First-principles data

Y2Ni2Ga (space group #71) by r2SCAN → energy of formation -0.57 eV per atom
InGaTe2 (space group I4/mcm), -1.5% uniaxial strain along [100] by PBEsol → lattice constant c 6.697 Å, density 6.455 g/cm³, mean distance to the nearest neighbour 2.829 Å, shortest distance from Ga to its first shell of neighbours 2.655 Å, longest distance from Ga to its first shell of neighbours 2.655 Å, mean transverse strain 0.362 %
LuIr (space group #194) by PET-OMat-S (machine-learned potential) → bulk modulus 119 GPa
NbWMo3 (space group #63) by r2SCAN → energy of formation -0.09 eV per atom
Hf6Nb2CrIn3 (space group Cmmm) by MACE-MPA-0 (machine-learned potential) → bulk modulus 111 GPa
NbCoP (space group #189) by PBEsol (remark: without LO-TO splitting) → top optical phonon 409 cm⁻¹
ordered CdSe0.25Te0.75 (space group #65) by HSE06 → computed band gap 0.00 eV
Sn3PO4F3 (space group #1), on the lattice of Ge3PO4F3 by DSH → computed smallest direct gap 5.724 eV [experiment: unstrained Sn3PO4F3 (R3): band gap = 4.31 eV (powder, 295 K, diffuse reflectance)]
Al2B3P5 (space group #44) by HSE06 (remark: doubtful: it includes the strain energy of another functional's geometry) → energy of formation -0.39 eV per atom
gallium orthovanadate (GaVO4) (space group #227) by HSE06 → lowest optical phonon at the zone centre (negative if imaginary) 119.0 cm⁻¹
tricalcium tungstate (Ca3WO6) (space group #12) by HSE06 → computed smallest direct gap 4.623 eV
Tl2HgSiSe4 (space group #121) by HSE06 → computed smallest direct gap 1.470 eV
Ti4LiCu (space group #65) by HSE06 (remark: without LO-TO splitting) → top optical phonon 468 cm⁻¹
M-type yttrium orthotantalate, at 1.5 GPa by HSE06 → computed band gap 5.74 eV [experiment: YTaO4 (C2/c) at ambient pressure: band gap = 5.0 eV (transmittance)]
magnesium selenide (MgSe) (space group #36) by HSE06 → computed band gap 3.64 eV [experiment: MgSe (zinc blende, F-43m): band gap = 4.05 eV (300 K)]
InGaPAs (space group #160), -4.5% biaxial strain in the (0001) plane by LDA → energy relative to the unstrained cell 48.21 meV/atom, mean in-plane stress, positive in tension -7.763 GPa
RuPb4P4 (space group #1) by BLYP → volume 29.0 Å³ per atom
TiTaWMo (space group Cmm2) by r2SCAN → energy of formation -0.04 eV per atom
AlNbO4 (space group Cmmm) by SCAN → hole mass (harmonic mean over directions) 1.624 m_e
vanadium(IV) sulfide (VS2) (space group #160), -1.2% uniaxial strain along [1-100] by PBEsol+DMFT → largest lasting moment of a d shell in the paramagnet 0.447 μB, largest instantaneous moment of a d shell 1.803 μB, mass enhancement of the quasiparticles 1.459
Na2CdZn3AlGaS8 (space group #1) by MACE-MPA-0 (machine-learned potential) (remark: without LO-TO splitting) → top optical phonon 425 cm⁻¹
ordered TiSi0.5Ge1.5 (space group #5) by r2SCAN → volume 15.3 Å³ per atom
BaAgInGa2 (space group #44) by MACE-MPA-0 (machine-learned potential) → shear modulus (Hill average) 19.54 GPa, Young's modulus (Hill average) 50.21 GPa, Poisson's ratio (Hill average) 0.285, longitudinal speed of sound in a polycrystal 3.154 km/s, transverse speed of sound in a polycrystal 1.731 km/s, elastic Debye temperature 195.3 K
Sr3Sc2O6 (space group #139), -2.4% biaxial strain in the (001) plane by SevenNet-l3i5 (machine-learned potential) → volume 15.0 Å³ per atom